DFT results

GGA-PBE gives GeSc₂Se₂Te₂ (space group Imm2) (uniaxially strained by -3.6% along [001]) an average volume per atom of 26 A^3/atom.
SevenNet-0 (machine-learned potential) predicts that Hf8C5 (space group R-3m) (+1% biaxial strain in the (0001) plane) has an average volume per atom of 15 A^3/atom.
GGA-PBE predicts that VMnNiSi (space group I4̄m2) (at 16 gigapascals) has an average volume per atom of 11 A^3/atom.
SevenNet-0+D3(BJ) (machine-learned potential) predicts that ordered K₀.₅Li₀.₅Ta₀.₅Nb₀.₅O₃ (space group R3) has an average volume per atom of 13 A^3/atom.
GGA-PBE predicts that ordered Hf₀.₅Ti₀.₅O₂ (space group C2/m) (uniaxially strained by -1.5% along [010]) has an average volume per atom of 13 A^3/atom.
SevenNet-0 (machine-learned potential) predicts that stannite Cu₂CoSiS₄ ((001)-plane biaxial strain: +0.8%) has an average volume per atom of 18 A^3/atom. When unstrained Cu2CoSiS4 (I-42m) is measured, the volume is 17.87 Å³/atom (diffraction).
PET-OMat-S (machine-learned potential) predicts that CsMnSb (space group P4/nmm) has an average volume per atom of 36 A^3/atom.
PBE+U predicts that Eu₂Pd₃AuSi₄ (space group P4̄m2) has an average volume per atom of 19 A^3/atom.
PET-OMat-S (machine-learned potential) gives CoFe (space group R-3m) (started as CuPt type) an average volume per atom of 11 A^3/atom. In the lab, CoFe (Pm-3m) shows a volume of 11.66 Å³/atom (diffraction).
PBE+D3(BJ) gives ordered GeS₁.₅Se₀.₅ (space group P3m1) an average volume per atom of 20 A^3/atom.
r²SCAN gives ordered Hf₀.₁₂₅Ti₀.₈₇₅Si (space group Pm) (uniaxially strained by -2.4% along [100]) an average volume per atom of 15 A^3/atom.
r²SCAN predicts that NaCuO2 (space group P4/mmm) has an average volume per atom of 11 A^3/atom. As measured, NaCuO2 (C2/m) has a volume of 11.44 Å³/atom (diffraction).
MACE-MPA-0 (machine-learned potential) predicts that half-Heusler LuNiBi (space group F-43m) has an average volume per atom of 22 A^3/atom.
PET-OMat-S (machine-learned potential) predicts that ordered Hf₀.₄Zr₀.₆C (space group R3̄m) ((101̄0)-plane biaxial strain: +0.5%) has an average volume per atom of 13 A^3/atom.
GGA-PBEsol gives Zn4Ga7Al (space group Amm2) an average volume per atom of 18 A^3/atom.
AM05 gives ordered Hf₀.₂₅Ti₀.₂₅Zr₀.₅O₂ (space group C222) an average volume per atom of 13 A^3/atom.
GGA-PBE gives AgCuAl (space group P3m1) an average volume per atom of 15 A^3/atom.
PET-OMat-S (machine-learned potential) predicts that V₂WCN₂ (space group Amm2) ((001)-plane biaxial strain: +4.5%) has an average volume per atom of 10 A^3/atom.
PET-MAD-S 1.6 (machine-learned potential) predicts that HfZr₂Ta₃N₆ (space group Pmm2) has an average volume per atom of 11 A^3/atom.
MACE-MPA-0 (machine-learned potential) gives Co2Ni3Si10 (space group I4/mmm) (at 6 GPa) an average volume per atom of 13 A^3/atom.
SevenNet-l3i5 (machine-learned potential) predicts that ScInP₂ (space group P4/mmm) has an average volume per atom of 20 A^3/atom.
GGA-PBEsol gives PdAuSn8 (space group C222) an average volume per atom of 26 A^3/atom.
MACE-MPA-0 (machine-learned potential) gives InGa₂SbAs₂ (space group P3m1) an average volume per atom of 28 A^3/atom.
GGA-PBE predicts that TiSiO₄ (space group F4̄3m) has an average volume per atom of 21 A^3/atom.